First-principles data

When Cd2Se4TeZn3 (#44) (biaxially strained by +3% in the (001) plane, cell otherwise fixed) is calculated with PET-OMAD-S+D3(BJ) (machine-learned potential), the strain energy Es is 16.48 meV per atom and the average in-plane stress (tensile positive) is 3.315 GPa. We ran LDA on NiO (P4/nmm) and found that its wavenumber of the lowest-lying optical phonon at the Brillouin zone centre (negative if imaginary) is 178.9 cm⁻¹. We ran LDA on AlN (aluminum nitride) (#187) (remark: without LO-TO splitting) and found that its highest phonon wavenumber at q = 0 (without LO–TO splitting) is 864 cm⁻¹. As measured, AlN (F-43m) has a highest zone-centre phonon of 646 cm⁻¹ (film, infrared spectroscopic ellipsometry). When CaCO3 (Ama2) is calculated with PET-OMat-S (machine-learned potential), the volume per atom is 12.8 Å3/atom. As measured, it has a volume of 12.22 Å³/atom (diffraction).